Calculated properties

According to GGA-PBEsol, beta-Mg3As2 (+2% biaxial strain in the (10-10) plane) has a theoretical band gap of 0.81 eV. In the lab, unstrained Mg3As2 (cubic, Ia-3) shows a band gap of 2.6 eV.
According to PET-OMAD-S (machine-learned potential), β-LiPb has a bulk modulus B of 34 GPa.
According to PBE+D3(BJ), hexagonal WTiSe4 (space group P-6m2) has a DOS near EF (about ±0.2 eV) of 0.236 states/eV per atom.
According to PET-OMAD-S (machine-learned potential), trigonal ordered Ga0.5Al0.5N (space group P3m1) (at 12 GPa) has a cell volume per atom of 10.3 Å3/atom.
According to GGA-PBEsol, orthorhombic Li2HOCl (space group Pnma) (remark: doubtful) has a directionally averaged hole effective mass (harmonic mean) of 3.983 m₀.
According to PW91, cubic CuPdNiSn (space group F-43m) has an enthalpy of formation of -0.18 eV/atom.
According to GGA-PBEsol, monoclinic GaAlO3 (space group Cm) (-1.5% biaxial strain in the (100) plane) has a longest Ga–neighbour distance in the first coordination sphere of 2.059 Å and a (100) out-of-plane strain of 1.791 %.
At the GGA-PBE level, CoAuPb4 (space group I422) shows a cell volume per atom of 24.6 Å3/atom.
At the r²SCAN+rVV10 level, trigonal Pt3Se4Te2 (space group P3m1) (+1% biaxial strain in the (0001) plane) shows a theoretical band gap of 0.00 eV.
At the PET-OMat-S (machine-learned potential) level, monoclinic IrCoNi2Si4 (space group Pm) shows a G_VRH of 73.56 GPa and a Young's modulus (Voigt–Reuss–Hill average) of 194.1 GPa.
At the PET-OMat-S (machine-learned potential) level, tetragonal Al2Cu (space group P4/mmm) shows a cell volume per atom of 16.3 Å3/atom. When Al2Cu (I4/mcm) is measured, the volume is 14.96 Å³/atom (diffraction).
According to AM05, Pt3Cd (space group Pm-3m) has a DOS near EF (about ±0.2 eV) of 1.009 states/eV per atom.